DFT results

[hybrid DFT (HSE06)] 3R-AgInO2, (11-20) in-plane biaxial strain of -2%: theoretical bandgap = 1.7 eV; vs measured: unstrained AgInO2 (R-3m): optical gap = 1.9 eV (optical onset)
[mBJ] BaMgAsO4F in C2/c: theoretical bandgap = 6.4 eV
[HSE06+D3(BJ)] C18H14O2S2 in P-1, at p = 2 GPa: theoretical bandgap = 1.2 eV
[r2SCAN+D3(BJ)] TaMo3S7Te in P3m1, shear strain of +4.5% between the [11-20] and [1-100] directions: theoretical bandgap = 0.0 eV
[DFT-PBEsol] Ca2UP2O10 in C2/m: theoretical bandgap = 2.0 eV
[hybrid DFT (HSE06)] 1T-HfTe2 in P-3m1: theoretical bandgap = 0.0 eV
[hybrid DFT (HSE06)] MgMnSe2 in P4/mmm, at p = 2.5 GPa (remark: not the ground state; doubtful): theoretical bandgap = 1.0 eV
[hybrid DFT (HSE06)] BaAu2AlSn in P4/nmm: theoretical bandgap = 0.0 eV
[HSE06@PBE] ordered Hf0.75Zr0.25O2 in P-4m2, (110) biaxial strain, ε∥ = -3%, ε⊥ = 0: theoretical bandgap = 6.1 eV
[mBEEF] Fe3CoNi8 in Cmmm, (001) in-plane biaxial strain of +1.5%: theoretical bandgap = 0.0 eV
[DD-r2SCANH] Zn2SiTe4 in I-42m: theoretical bandgap = 1.9 eV
[HSE03] LaFeGa5 in P4/mmm, keeping the UFeGa5 lattice: theoretical bandgap = 0.0 eV